crystal	space group	case	experiment	functional	remark	result
tetragonal CdGaSn2	P4/mmm	at the lattice parameters of InGaSn2	-	DFT (r2SCAN)	-	Drude plasma energy (mean over directions) 9.287 eV; Drude plasma energy (in the basal plane) 9.921 eV; Drude plasma energy (along c) 7.867 eV; resistivity times mean free path, ρλ (mean over directions) 8.285 10⁻¹⁶ Ω m²; resistivity times mean free path, ρλ (in the basal plane) 7.252 10⁻¹⁶ Ω m²; resistivity times mean free path, ρλ (along c) 11.59 10⁻¹⁶ Ω m²
monoclinic Cd2Ge2As3P	C2	-	-	HISS	-	calculated band gap 1.2 eV
rhombohedral Na2MgSnBr6	R3	-	-	hybrid DFT (HSE06)	-	calculated smallest direct gap 3.998 eV
orthorhombic Sr2Pt2Si5Ge	Amm2	-	-	HSEsol	-	calculated band gap 0.0 eV
trigonal RbLiCdS2	P3m1	-	-	TPSSh	-	volume 25 Å³ per atom
triclinic MnHfF6	P-1	-	-	DFT (PBEsol)	-	volume 17 Å³ per atom
trigonal Ti6O	P-31m	-	-	hybrid DFT (HSE06)	-	density of states within about 0.2 eV of the Fermi level 0.460 states/eV per atom
Ti4C2GeZn	P-6m2	-	-	SCAN	doubtful: it includes the strain energy of another functional's geometry	formation energy -0.8 eV per atom
monoclinic Cs2TlInCl4	P2/m	-	-	DFT (PBEsol)	-	calculated band gap 2.7 eV
CrIr5	Cmmm	-	-	HSEsol	-	calculated band gap 0.0 eV
ZnMoPt6	P4/mmm	-	-	PET-OMAD-S (machine-learned potential)	-	volume 15 Å³ per atom
orthorhombic HfZrTi2N4	Pmm2	-	-	DFT (PBEsol)	-	volume 10 Å³ per atom
sinoite (Si2N2O)	-	-	-	DFT (r2SCAN)	without LO-TO splitting	highest zone-center phonon 1086 cm⁻¹
orthorhombic Cs3TaTe2Po2	Fmm2	-	-	r²SCAN+rVV10	-	calculated band gap 1.7 eV
orthorhombic In	Cmcm	-	In (I4/mmm): volume = 26.02 Å³/atom (diffraction)	DFT (PBEsol)	-	volume 26 Å³ per atom
cubic LiMoOsAl	F-43m	-	-	MS0	-	density of states within about 0.2 eV of the Fermi level 0.105 states/eV per atom
monoclinic FePt2Mn	C2/m	-	-	hybrid DFT (HSE06)	doubtful: the cell isn't fully relaxed	magnetic moment 2.1 μB per atom
cubic Au	Im-3m	-	-	SCAN	-	density of states within about 0.4 eV of the Fermi level 0.269 states/eV per atom
tetragonal BaCdTiSe4	P4/nbm	-	-	DFT (LDA)	-	formation energy -1.2 eV per atom
orthorhombic CsAg2F3	Immm	-	-	DFT (r2SCAN)	-	lattice constant a 3.853 Å; lattice constant b 4.783 Å; lattice constant c 12.39 Å; density 5.901 g/cm³; mean distance to the nearest neighbour 2.467 Å
tetragonal AgIr2Cu	P4/mmm	-	-	DFT (PBEsol)	-	lowest optical phonon at the zone centre (negative if imaginary) 67.61 cm⁻¹; resistivity from phonons at 300 K (in the basal plane) 17.15 μΩ cm; resistivity from phonons at 300 K (along c) 32.43 μΩ cm; electron-phonon coupling constant λ 0.701; electrons' mean free path at 300 K 3.056 nm
rhombohedral MgHgIrCu3	R3m	-	-	PET-MAD-S 1.6 (machine-learned potential)	-	highest zone-centre vibration of the computed cell 320.8 cm⁻¹; energy of mixing from Mg2IrCu3 and Hg2IrCu3 in the R-3m structure -39.95 meV/atom
tetragonal Sr2Ca2SbBiO	I4mm	ε_[001] = -2%, uniaxial	-	MS-PBEl	-	energy relative to the unstrained cell 2.730 meV/atom; uniaxial stress, positive in tension -1.462 GPa
tetragonal Mg2Pt	I4/mcm	-	-	DFT (LDA)	doubtful	density of states within about 0.2 eV of the Fermi level 0.239 states/eV per atom
MoPt4	I4/m	-0.5% biaxial strain in the (001) plane	-	hybrid DFT (HSE06)	-	lowest optical phonon at the zone centre (negative if imaginary) 116.4 cm⁻¹
rhombohedral KAsF6	R-3	-	-	DFT (PBEsol)	doubtful: the cell may not be fully relaxed	static dielectric constant 7
tetragonal BaLaPd2	P4/mmm	-	-	DFT (PBEsol)	-	formation energy -0.6 eV per atom
rhombohedral Ca3SeO6	R-3	-	-	PET-OMat-S+D3(BJ) (machine-learned potential)	-	elastic constant C44 50.90 GPa; Poisson's ratio (Hill average) 0.290; longitudinal speed of sound in a polycrystal 7.003 km/s; transverse speed of sound in a polycrystal 3.809 km/s; elastic Debye temperature 547.8 K
SiGe	Fmmm	at 3 GPa	-	DFT (PBEsol)	-	volume 22 Å³ per atom
monoclinic AgP2	P21/c	-1% isotropic strain within the (100) plane	-	DFT (r2SCAN)	without LO-TO splitting	highest zone-center phonon 479 cm⁻¹
monoclinic Mg4Se3Te	Cm	ε = +1% along [010], all other strain components zero	-	DFT (PBEsol)	-	static dielectric constant 8
monoclinic Cd3In2GaBi3S3	Cm	-	-	DFT (r2SCAN)	-	density of states within about 0.4 eV of the Fermi level 0.066 states/eV per atom